Crystal; Space group; Case; Functional; Remark; Result; observed
iron cobalt silicide (Fe5Co6Si); Immm; -; DFT (r2SCAN); -; "density 8.10 g/cm3; E_hull (compound itself excluded from the hull) 13 meV/atom; atomization energy per atom 4.96 eV per atom; total DOS at the Fermi energy 0.28 per eV per atom"; -
Fe2Mo3O12; Pbcn; -; r²SCAN+U; -; "density 3.49 g/cm3; E_hull (compound itself excluded from the hull) -12 meV/atom"; -
CaCd2O3; Cmcm; -; Boltzmann equation in r²SCAN; -; "fraction of the phonon thermal conductivity carried by interband tunneling at room temperature (r2SCAN BTE) 1.91 %; ratio of largest to smallest principal lattice thermal conductivity at room temperature from the phonon Boltzmann equation at the r²SCAN level 2.38; κ_lat along the lowest-conductivity axis (T = 300 K, BTE, r²SCAN) 7.92 W/(m K); mean phonon Γ/ω at room temperature (r2SCAN BTE) 2.69 %; isotropic average of the lattice thermal conductivity tensor at room temperature (Boltzmann transport, r2SCAN meta-GGA) 11.60 W/(m K)"; -
ordered Mg0.5Hg0.5O; R-3m; -; a calculation of effective masses (r²SCAN on HSE06's structure, without spin-orbit coupling); -; "splitting between the spin-up and spin-down conduction band minima 0.00 eV; CB to CB+1 separation ΔE at the CBM k-point 3.15 eV; smallest energy separation to the next band among states near the valence band maximum 0.00 eV; minimum eigenvalue of the hole effective-mass tensor 1.41 m_e; maximum eigenvalue of the hole effective-mass tensor 2.82 m_e; abs(Ev↑ − Ev↓) 0.00 eV"; -
Na4Sr2MgSi2N6; C2/m; -; hybrid DFT (HSE06); -; calculated Eg^dir 3.12 eV; -
intermetallic FeIr2; Immm; -; DFT (r2SCAN); -; net magnetic moment μ 0.87 Bohr magnetons per atom; -
PdIn4; P4/nbm; (112) surface; r²SCAN+rVV10; -; E_vac − EF 4.04 eV; -
NiRhSn4; I422; -; DFT (r2SCAN); -; net magnetic moment μ 0.00 Bohr magnetons per atom; -
magnesium beryllium telluride (MgBe2Te3); Cmc21; -; DD-r²SCANH with spin-orbit coupling; -; DD-r2SCANH minimum direct gap minus fundamental gap 0.16 eV; -
BiAuO2; P21/m; -; DFT (r2SCAN); -; "density 10.37 g/cm3; atomization energy per atom 3.66 eV per atom"; -
Mg2HgCdS4; I-42m; -; hybrid DFT (HSE06); -; "calculated Eg^dir 2.59 eV; calculated band gap with SOC 2.57 eV; density 4.21 g/cm3; E_hull (compound itself excluded from the hull) 14 meV/atom"; -
Fe6Ga5; C2/m; -; r²SCAN+DMFT at 600 K with a fixed double counting; -; "relative change in resistivity for a tenfold reduction in the assumed scattering rate 2 %; paramagnetic-state power factor at 600 K from dynamical mean-field theory 0.1 μW/(cm K²); electronic thermal conductivity κe in the paramagnetic state at 600 K from DMFT 8.4 W/(m K)"; -
titanium tantalum carbide (TiTa3C4); Pm-3m; start: PBEsol; G0W0 from PBEsol; -; "electron lifetime at 2 eV (G0W0 on PBEsol) 7.9 fs; electron λ_inel (2 eV, G₀W₀ on PBEsol) 3.4 nm; G0W0/PBEsol hot-hole lifetime at 2 eV 14.8 fs; PBEsol+G₀W₀ inelastic mean free path (IMFP) of 2 eV holes 10.6 nm; electron λ_inel (5 eV, G₀W₀ on PBEsol) 1.4 nm"; -
ordered Cd0.75Zn0.25O; Pmn21; -; DFT (r2SCAN); -; κL along the highest-κ direction at room temperature (r2SCAN, BTE) 8.20 W/(m K); -
lithium gold oxide (LiAuO2); I4122; -; DFT (r2SCAN); -; V/N 11.8 Å³/atom; -
ordered Ba0.8Sr0.2O; I4/m; -; r²SCANh; -; calculated Eg 3.28 eV; -
Rb2AuCd; R3m; -; the Boltzmann equation for a metal (on r²SCAN's electron-phonon coupling, with PBEsol's spin-orbit correction); relaxed again to a c axis 8% longer than its try's; "electron λ_mfp (300 K, r2SCAN, any SOC correction applied) 12.5 nm; phonon contribution to the electrical resistivity at room temperature at the r2SCAN level, with any spin-orbit coupling (SOC) correction included 21.39 micro-ohm cm"; -
Sc3AlN2; P63/mmc; -; DFT (r2SCAN); -; "ρ(300 K) for 8 nm × 8 nm wire (r2SCAN, SOC-corrected where applicable) 31.5 micro-ohm cm; r2SCAN Drude scattering time τ of electrons at room temperature, including any SOC correction 10.5 fs; electrical resistivity due to phonon scattering at 77 K in the Ziman approximation, using r2SCAN with any correction for spin-orbit interaction 4.61 micro-ohm cm; Drude plasma energy at the r2SCAN level, with any correction for the spin-orbit interaction 3.94 eV; (1/ρ)(dρ/dT) of the phonon-limited resistivity at room temperature in r2SCAN with any SOC correction 0.381 % per K; ρ_max/ρ_min over directions (r2SCAN, SOC-corrected where applicable) 11.02"; -
magnesium iridium bromide (MgIrBr6); C2; -; DFT (r2SCAN); -; "TDDFT reflectance at 58.4 nm 7.1 %; TDDFT reflectance at 30.4 nm 0.39 %; TD-DFT optical penetration depth δp at λ = 58.4 nm 14.1 nm; TD-DFT optical penetration depth δp at λ = 30.4 nm 75.2 nm"; -
terbium(III) selenide; Pnma; -; DFT (r2SCAN); -; formation energy -2.19 eV per atom; -
YCuSi2; Cmcm; (131) surface; DFT (r2SCAN); -; E_vac − EF 4.30 eV; -
intermetallic BaCdBi2; I4/mmm; (1 1 6) surface; r²SCAN+rVV10; -; surface energy σ 0.64 J m-2; -
Ba2Mn2Sb2O; P63/mmc; -; r²SCAN+rVV10; -; calculated Eg 0.93 eV; band gap = 0.59 eV (single crystal, transport gap)
Th4GeAs3; Pm-3m; -; the RPA on formation and cohesion (on r²SCAN's orbitals); -; compound formation energy from RPA total energies -1.25 eV per atom; -